[MACE-MPA-0 (machine-learned potential)] Fe in Fm-3m: longitudinal speed of sound in a polycrystal = 4.272 km/s, transverse speed of sound in a polycrystal = 2.898 km/s, elastic Debye temperature = 432.5 K [experiment: Fe (Im-3m): longitudinal speed of sound = 5900 m/s (298 K), Debye temperature = 467 K (bulk Fe, approximate value); Fe (phase not stated): transverse speed of sound = 3.24 km/s (polycrystal, 293 K, isotropic, unbounded solid)]
[PBEsol] rubidium platinum iodide Rb2PtI6 in #225, +3% (001) biaxial strain: volume = 39.1 Å³ per atom [experiment: unstrained Rb2PtI6 (Fm-3m): volume = 39.20 Å³/atom (diffraction)]